Computed values

Crystal & Space group & System & Functional & Remark & Result & lab value \\
\hline
GaAl2N2P & Cm & - & PET-OMat-S (machine-learned potential) & - & Debye temperature from elastic constants 657.8 K & - \\
Sr2AgAuAsPO8 & Amm2 & - & MACE-MPA-0 (machine-learned potential) & - & formation energy -2.0 eV/atom & - \\
ordered Hf0.5Zr0.5PS & Imm2 & - & GGA-PBEsol & - & Debye temperature from elastic constants 463.1 K & - \\
ordered Sc0.5Al0.5N & P3m1 & under 7.5 GPa & r²SCAN & without LO-TO splitting & ω_max(Γ) 716 1/cm & - \\
MgTaCo2 & P4/mmm & (001) biaxial strain, ε = +0.8% & r²SCAN & - & net spin moment 0.3 μB/atom & - \\
TaPt2 & Cmcm & [100] axis strained uniaxially by +1.5% & AM05 & - & electronic density of states near the Fermi level (within about 0.2 eV) 0.470 states/eV per atom; energy relative to the unstrained structure 4.080 meV atom⁻¹; σ_uniaxial (tensile > 0) 5.459 GPa & - \\
CaCuSn & P4/nmm & - & HISS & - & lowest zone-centre optic mode frequency (negative when imaginary) 55.14 1/cm & - \\
delta-Pd2Al3 & - & (11-20) biaxial strain, ε = -1% & WC & - & electronic density of states near the Fermi level (within about 0.2 eV) 0.235 states/eV per atom & - \\
LaY2O4I & P4/mmm & cell parameters taken from LaSb2O4I & mBEEF & - & calculated bandgap 2.6 eV & - \\
Ti6BSb2 & P-62m & - & LDA & - & electronic density of states near the Fermi level (within about 0.2 eV) 0.483 states/eV per atom & - \\
Fe3Ni5 & P2/m & - & mBEEF & - & electronic density of states near the Fermi level (within about 0.4 eV) 0.697 states/eV per atom; DOS spin polarization near EF -60.30 %; largest single-site spin moment (m_max) 3.027 μB & - \\
Cu2CdGeS4 & I-42m & - & HSE & - & calculated minimum direct band gap 1.664 eV; harmonic average of the effective mass of holes over crystal directions 0.422 m₀ & Cu2CdGeS4 (Pmn21): band gap 2.04 eV (powder, external quantum efficiency edge) \\
ordered Ta0.25Nb0.75As0.25Sb0.75 & Pmm2 & - & HSE & - & formation energy -0.4 eV/atom & - \\
Sn2GeSe3 & P3m1 & -0.8% biaxial strain in the (11-20) plane & GGA-PBEsol & - & energy relative to the unstrained structure 0.967 meV atom⁻¹; direction-averaged in-plane stress σip (positive for tension) -0.846 GPa & - \\
GaPbIO6 & P312 & - & MACE-MPA-0 (machine-learned potential) & - & formation energy -1.2 eV/atom & - \\
KCaScF6 & P-6 & - & LDA & - & ⟨ε∞⟩ 2.622; zero-frequency electronic refractive index (directional average) 1.619; linear birefringence (e-ray index minus o-ray index) 0.039; lowest zone-centre optic mode frequency (negative when imaginary) 91.88 1/cm & - \\